First-principles data

Measurements on MgZnO2 (alloy, P63mc) find a band gap of 4.5 eV (film). With DFT (r2SCAN), we obtain for MgZnO2 in Pmmn (at 4 GPa) a calculated min. direct gap of 3.802 eV. Calculations on Zn2ScSbO6 in R3 (+3.6% [0001] uniaxial strain, lateral dimensions fixed) with DD-RSH-CAM yield a calculated min. direct gap of 5.618 eV. With hybrid DFT (HSE06), we obtain for Ti2LaKO6 in C2/m (under uniaxial strain of +1% in the [010] direction) a calculated min. direct gap of 5.162 eV. With HISS+SOC, we obtain for Ga2InTe2Se in Cm (+1.5% equibiaxial strain in (001)) a calculated min. direct gap of 1.912 eV. Calculations on BeAg2TiSe4 in I-4 with SCAN+rVV10 yield a calculated min. direct gap of 1.585 eV. Experiment gives WZnSrBaO6 (Fm-3m) a band gap of 3.5 eV (powder, 295 K, diffuse reflectance). Calculations on WZnSrBaO6 in F-43m with r2SCAN0+SOC yield a calculated min. direct gap of 5.726 eV. Calculations on Y2Cs2S3Te in P3m1 (-1.5% equibiaxial strain in (0001)) with DD-RSH-CAM yield a calculated min. direct gap of 2.711 eV. Calculations on KN3 in R-3m with r2SCAN+D3(BJ)-ATM yield a calculated min. direct gap of 4.993 eV.